DFT results

Formula	Symmetry	measured	Theory	Result
rhombohedral Al1 Co4 Ge3	R3, rhombohedral	-	r2SCAN	resistivity times mean free path along worst axis 34.4 ×10⁻¹⁶ Ω m²; spin polarisation of current 100 %
CoSn6Sb	C2/m	-	r2SCAN	plasma frequency 2.43 eV; rms Fermi velocity 4.30 ×10⁵ m/s; resistivity times mean free path 39.6 ×10⁻¹⁶ Ω m²; lowest plasma frequency 2.19 eV; highest plasma frequency 2.71 eV; resistivity times mean free path along best axis 31.8 ×10⁻¹⁶ Ω m²
C4H9FeN2O2S	C2/m	volume = 10.60 Å³/atom (173 K, diffraction)	r2SCAN+rVV10	volume 9.9 Å³/atom
MgZnTeSe	R3m	-	r2SCAN+rVV10	electron mass (in the ab plane) 0.16 m_e; electron mass (along c) 0.17 m_e
Ce3Os4Ge13	P42mc	-	r2SCAN	volume 18.7 Å³/atom
cubic Co4 Mg1 Ta1	F-43m, cubic	-	r2SCAN	net moment 0.85 μB/atom
orthorhombic Na2 Se5 Si2	Cmcm, orthorhombic	-	r2SCAN+rVV10	electron density of states mass 0.84 m_e; effective density of conduction states at 300 K 1.9e+19 per cm³; distance to the next conduction band 0.15 eV; hole mass 1.3 m_e; hole density of states mass 3.9 m_e; effective density of valence states at 300 K 2e+20 per cm³
Hf2PdAl3	P63/mmc	-	r2SCAN	reflectance (450 nm) 46 %; reflectance (550 nm) 52 %; reflectance (633 nm) 52 %; reflectance (650 nm) 51 %